Calculated properties

| Crystal | Symmetry | Case | Method | Result | experimental value |
|---|---|---|---|---|---|
| potassium hydroxide (KOH) | R3m | - | r²SCAN+rVV10 | cell volume per atom 14.3 Å3/atom | KOH (P21/c): volume 14.04 Å³/atom (diffraction) |
| IrAs | F-43m | - | r²SCAN+rVV10 | E_form 0.02 eV atom⁻¹ | - |
| CuTe | Pmmn | no spin | DFT-PBE | theoretical density 6.22 g/cc; atomisation energy per atom 3.03 eV atom⁻¹; DOS at E_F 0.36 per eV per atom | CuTe (Pmmn): cohesive energy 578 kJ/mol (heats of formation); CuTe (orthorhombic, Pmmn): density 7.09 g/cm³ (298 K) |
| strontium metatantalate (SrTa2O6) | C2/c | - | r²SCAN+rVV10 | theoretical density 8.33 g/cc; atomisation energy per atom 7.14 eV atom⁻¹ | - |
| HfHg2F8 | Cc | - | DFT-HSE06 | E_form -2.58 eV atom⁻¹ | - |
| WSbO5F | Imma | - | DFT-r2SCAN | cell volume per atom 17.3 Å3/atom | - |
| MnK2S2 | Ibam | - | r²SCAN+rVV10 | cell volume per atom 26.1 Å3/atom | volume 27.06 Å³/atom (diffraction) |
| ZrCrGe | Pnma | - | DFT-r2SCAN | bulk modulus 122 GPa | - |
| Be3Pd2Ru | P4/mmm | - | DFT-r2SCAN | theoretical density 8.61 g/cc; atomisation energy per atom 4.78 eV atom⁻¹; DOS at E_F 0.486 per eV per atom | - |
| trigonal cesium nonachlorodibismuthate | - | - | DFT-r2SCAN | cell volume per atom 34.7 Å3/atom | - |
| Al2TiSnO6 | P-3 | - | r²SCAN+rVV10 | G-modulus 51 GPa; elastic modulus (E) 122 GPa | - |
| Sr2LuNbO6 | P21/c | - | DFT-HSE06 | cell volume per atom 13.7 Å3/atom | - |